Simulation summary

Ni4Pd, (110)-oriented film, ≈8-Å-thick layer, film plane {210} in the underlying cubic frame by PBEsol → work function 4.53 eV
BiAgOS (space group P4/nmm, No. 129) by HSE06+D3 → lattice constant a 3.920 Å, lattice constant c 9.061 Å, density 8.704 g/cm³, mean distance to the nearest neighbour 2.489 Å, mean distance from Bi to its 4 nearest neighbours 2.317 Å; vs experiment: a = 3.913, c = 9.228 Å (tetragonal ZrSiCuAs type, powder XRD)
IrAgGe2 (space group Pmn21), (100) surface, 5.5 Å film by PBEsol → surface energy 1.07 J/m2
VNbO4 (space group Pbcn), (010) surface, 17.2 Å film by WC → net moment 0.33 μB/atom
kyanite (Al2SiO5) (space group P-1, No. 2), Be_Si defect (site 1 of 2), 1 of 4 replaced by r2SCAN → lattice constant a 5.557 Å, lattice constant b 7.100 Å, lattice constant c 7.878 Å, mean distance from the doped site to its 4 nearest neighbours 1.644 Å, change in volume per atom -0.451 %
alpha-cristobalite germanium dioxide, neutral O_i defect, in the oxygen-rich limit, using a cell of 24 atoms by SevenNet-l3i5 (machine-learned potential) → defect formation energy 1.90 eV
Al2InN2As (space group Cm, No. 8), neutral N_As defect (next to 3 Al and 1 In), 36-site supercell by r2SCAN+SOC → density of states within about 0.4 eV of the Fermi level 0.048 states/eV per atom
Ga4AsSb3 (space group Cm, No. 8), neutral Sb_i defect, 32-atom supercell, referenced to the pure elements by LDA (remark: doubtful: it includes the strain energy of another functional's geometry) → defect formation energy 2.50 eV
Cd2GaNO2 (space group Cmc21) by HSE06 → density 6.505 g/cm³, mean distance to the nearest neighbour 1.998 Å, lattice constant a 10.35 Å, lattice constant b 6.059 Å, lattice constant c 5.545 Å, mean distance from Cd to its 4 nearest neighbours 2.235 Å
BiRuSb (space group P21/c, No. 14), (010) slab, 13.6 Å thick by r2SCAN+rVV10 (remark: doubtful: it includes the strain energy of another functional's geometry) → surface energy 1.26 J/m2
AlTlPo2 (space group I4/mcm, No. 140), (101) slab, 5.4 Å thick by PET-MAD-S 1.6 (machine-learned potential) → surface energy 0.17 J/m2
Ta8Co3NiAl12 (space group R-3m) by PBEsol → density of states within about 0.4 eV of the Fermi level 0.738 states/eV per atom, energy of mixing from Ta2NiAl3 and Ta2CoAl3 in the R-3m structure 1.264 meV/atom
GaCo2Ge (space group Fm-3m, No. 225) by HSE06 → density of states within about 0.2 eV of the Fermi level 0.253 states/eV per atom, spin polarisation near the Fermi level -7.42 %, largest spin moment on one atom 1.081 μB
AgYCaS3 (space group P21/m, No. 11), (010) slab, 7.8 Å thick by HSEsol → ionization energy 5.83 eV
MgHfNi2Bi2 (space group I-42d), (110) surface, 4.4 Å film by PET-OMat-S+D3(BJ) (machine-learned potential) → surface energy 1.37 J/m2
CrLiGe2O6 (space group C2/c, No. 15) by PBEsol → energy of formation -1.85 eV/atom